DFT results

## zinc-blende CdTe (space group F-43m)
r2SCAN+D3 results
second-order elastic constant C33: 53.0 GPa
second-order elastic constant C44: 19.8 GPa
second-order elastic constant C66: 19.8 GPa
experimental value: C44 20.44 GPa (single crystal, 293 K, ultrasonic)

## PbCl2-type ThS2
MS2 results
formation enthalpy: -2.10 eV atom⁻¹
experimental value: formation enthalpy -626.3 kJ/mol (298 K)

## D03 Fe3Ga
r²SCAN results
unit-cell edge length a: 5.794 Å
experimental value: a = 5.812 Å

## CeB6 (space group Pm-3m)
GGA-PBE results
formation enthalpy: -0.52 eV atom⁻¹
experimental value: formation enthalpy -351.46 kJ/mol (298 K)

## KAg11V4O16 (space group Pbca), r2SCAN-optimized structure
r2SCAN0 results
calculated direct gap E_g^dir: 3.06 eV

## fluorite-type SrCl2 (space group Fm-3m), r2SCAN-D4 optimized structure
r²SCAN results
ε_∞: 2.78
experimental value: electronic permittivity 2.86 (Lorentz-oscillator analysis of infrared reflectivity)

## tetragonal BaMoO4
r2SCAN+D4 results
unit-cell edge length a: 5.599 Å
lattice constant c: 12.699 Å
experimental value: a = 5.585, c = 12.829 Å (powder XRD)

## Li2O (space group Fm-3m)
r2SCAN0 results
second-order elastic constant C33: 230 GPa
second-order elastic constant C44: 68.1 GPa
second-order elastic constant C66: 68.1 GPa
experimental value: C44 59 GPa (300 K, inelastic neutron scattering)

## CsCl-type TmCd (space group Pm-3m)
BEEF-vdW results
formation enthalpy: -0.28 eV atom⁻¹

## YAl2 (space group Fd-3m)
r2SCAN0 results
bulk modulus: 89 GPa
experimental value: bulk modulus 80 GPa

## monoclinic CsH2PO4 (space group P21/m)
r2SCANh results
second-order elastic constant C33: 37.2 GPa
second-order elastic constant C44: 10.7 GPa
second-order elastic constant C66: 8.8 GPa

## BaLa2In2S7 (space group Pbam)
r2SCAN+D4 results
unit-cell edge length a: 11.618 Å
cell length b: 12.443 Å
lattice constant c: 4.079 Å